DFT results

Within SevenNet-l3i5 (machine-learned potential), Co3Ni2Pd in P-3m1 is found to have a mean atomic volume of 11.7 Å^3/atom. SnO (stannous oxide) in Pmn2₁, No. 31 was studied in r²SCAN0, where its calculated direct band gap equals 3.555 eV. When SnO (P4/nmm) is measured, the smallest direct gap is 2.5 eV. TiCrCN in Cm, No. 8 (+1.2% [010] uniaxial strain) was studied in LAK, where its density of states within about 0.4 eV of the Fermi energy equals 0.094 states/eV per atom, its maximum local spin moment equals 2.588 μB, its elastic strain energy equals 2.159 meV per atom and its σ (uniaxial, tension positive) equals 5.730 GPa. Within r²SCAN+rVV10, RuP₂ (ruthenium diphosphide) in Pnnm, No. 58 (using the RuAs₂ cell parameters) is found to have a calculated direct band gap of 0.905 eV. Within MACE-MPA-0 (machine-learned potential), CdB₂HfO₆ in R-3, No. 148 (+0.8% isotropic strain within the (0001) plane) is found to have an elastic strain energy of 1.230 meV per atom and a mean biaxial stress (tension positive) of 2.190 GPa. Within PET-OMat-S (machine-learned potential), AlGa₃In₂P₆ in Cm, No. 8 is found to have a lowest Γ-point phonon frequency excluding acoustic modes (imaginary reported as negative) of 51.84 cm⁻¹. Within DFT (PBE), monoclinic tungstic oxide in P2₁/c, No. 14 (remark: doubtful) is found to have a CBM effective mass of 0.35 m_0. In the lab, WO3 (P21/c) shows an electron mass of 0.9 m_e (298 K, approximate value). Within DFT (PBEsol), SnGeO4 in F-43m is found to have a formation energy from the elements of -1.41 eV per atom. TiSiO₄ (titanium orthosilicate) in P2₁, No. 4 (using the GeSiO₄ cell parameters) was studied in DFT (PBE), where its ⟨d_NN⟩ equals 1.692 angstrom and its average Ti-site bond length (4 nearest neighbors) equals 1.817 angstrom. ordered Mg₀.₅Zn₀.₅Si₀.₅Ge₀.₅O₃ in R3, No. 146 (-3% isotropic strain within the (0001) plane) was studied in PET-OMat-S+D3(BJ) (machine-learned potential), where its mean atomic volume equals 9.1 Å^3/atom. NbN (niobium mononitride) in I4₁md, No. 109 was studied in PET-OMat-S (machine-learned potential), where its G_Hill equals 203.4 GPa, its E_Hill equals 501.4 GPa, its c11 equals 635.1 GPa, its c12 equals 176.2 GPa, its c13 equals 151.2 GPa and its c33 equals 585.5 GPa. Experimentally, NbN (hexagonal epsilon-NbN, P63/mmc) has a shear modulus of 200.5 GPa (ceramic, 300 K, ultrasonic interferometry). Experimentally, NbN (ε, hexagonal, P63/mmc) has a Young's modulus of 480 GPa. Within PBE+U, ordered GdGa₁.₂Al₁.₈ in R-3m, No. 166 is found to have a net spin moment of 0.35 Bohr magnetons per atom.